A15 V$_{3}$Ge [Pm$\bar{3}$n] by DFT-HSE06 => volume per atom 13 Å^3/atom; vs experiment: volume 13.61 Å³/atom (diffraction)
KDP-type NH$_{6}$AsO$_{4}$ by MS2 => volume per atom 9 Å^3/atom; vs experiment: volume 9.53 Å³/atom (diffraction)
2MC-Sb$_{5}$O$_{7}$I by DFT-PBEsol (remark: it relaxed far from the starting structure) => volume per atom 19 Å^3/atom; vs experiment: volume 19.20 Å³/atom (diffraction)
rock-salt AgCl by B3LYP => volume per atom 23 Å^3/atom; vs experiment: volume 21.33 Å³/atom (diffraction)
InKS$_{2}$ [C2/c] by DFT-PBEsol => volume per atom 28 Å^3/atom; vs experiment: volume 27.91 Å³/atom (diffraction)
CsCl-type RhSc by MS2 => volume per atom 16 Å^3/atom; vs experiment: volume 16.45 Å³/atom (diffraction)
anduoite (RuAs$_{2}$) by r2SCAN-L => volume per atom 17 Å^3/atom; vs experiment: volume 16.61 Å³/atom (diffraction)
bcc Fe [Im$\bar{3}$m] by r2SCAN0 => volume per atom 12 Å^3/atom; vs experiment: volume 11.73 Å³/atom (diffraction)
SnSr$_{2}$Se$_{5}$ [P2$_{1}$2$_{1}$2] by DFT-r2SCAN => volume per atom 28 Å^3/atom; vs experiment: volume 26.99 Å³/atom (293 K, diffraction)
LuCo3 [R-3m] by MACE-MPA-0 (a learned potential that was trained on PBE), at its own relaxed structure and not DFT's => volume per atom 14 Å^3/atom
rutile MnF$_{2}$ by DFT (LDA) => volume per atom 12 Å^3/atom; vs experiment: volume 13.11 Å³/atom (diffraction)
VMg$_{2}$BiO$_{6}$ [Pnma] by BLYP => volume per atom 14 Å^3/atom
TaCl$_{5}$ [C2/m] by SCAN => volume per atom 27 Å^3/atom; vs experiment: volume 26.38 Å³/atom (193 K, diffraction)
TiCaSiO$_{5}$ [C2/c] by PBE0 => volume per atom 12 Å^3/atom; vs experiment: volume 11.43 Å³/atom (diffraction)
NaBO$_{2}$ [R$\bar{3}$c] by r2SCAN0 => volume per atom 11 Å^3/atom; vs experiment: volume 11.08 Å³/atom (diffraction)
LiCu3TiS4 [P-43m] by MS2 => volume per atom 18 Å^3/atom
Cu3Au-type Au$_{3}$Pd by DFT-PBE => volume per atom 17 Å^3/atom
1T-HfTe$_{2}$ by r2SCANh => volume per atom 33 Å^3/atom
Mo$_{5}$Ge$_{3}$ [P6$_{3}$/mcm] by DFT-HSE06 => volume per atom 15 Å^3/atom
Al$_{2}$Fe$_{3}$Si$_{4}$ [Cmcm] by revPBE => volume per atom 13 Å^3/atom; vs experiment: volume 12.81 Å³/atom (293 K, diffraction)
VLaI$_{5}$O$_{16}$ [P2$_{1}$/c] by HSE06+D3 => volume per atom 15 Å^3/atom; vs experiment: volume 15.52 Å³/atom (293 K, diffraction)
MoI$_{2}$ [Cmce] by revPBE (remark: it relaxed far from the starting structure) => volume per atom 47 Å^3/atom; vs experiment: volume 34.64 Å³/atom (diffraction)
Nb$_{2}$Tl$_{4}$S$_{11}$ [P$\bar{1}$] by rev-vdW-DF2 => volume per atom 26 Å^3/atom; vs experiment: volume 25.44 Å³/atom (diffraction)
hexagonal Na$_{3}$Sb [P6$_{3}$/mmc] by BEEF-vdW => volume per atom 30 Å^3/atom; vs experiment: volume 29.48 Å³/atom (diffraction)
orthorhombic FeYbO$_{3}$ by HSEsol => volume per atom 11 Å^3/atom; vs experiment: volume 11.01 Å³/atom (diffraction)
Cr3Si-type AlMo$_{3}$ by DFT-PBE => volume per atom 15 Å^3/atom
AgLaSb$_{2}$ [P4/nmm] by vdW-DF2 => volume per atom 30 Å^3/atom
NaV2O5 [Pmmn] by r2SCAN+U => volume per atom 12 Å^3/atom; vs experiment: volume 12.25 Å³/atom (295 K, diffraction)
AgIO3 [Pca21] by r2SCAN0 => volume per atom 16 Å^3/atom; vs experiment: volume 15.94 Å³/atom (diffraction)
CrAs [Pnma] by r2SCANh => volume per atom 17 Å^3/atom; vs experiment: volume 15.57 Å³/atom (diffraction)
NaGe$_{3}$P$_{3}$ [Pmc2$_{1}$] by DFT-PBEsol => volume per atom 22 Å^3/atom; vs experiment: volume 22.51 Å³/atom (93 K, diffraction)
CoB [Pnma] by optB86b-vdW => volume per atom 8 Å^3/atom; vs experiment: volume 7.86 Å³/atom (diffraction)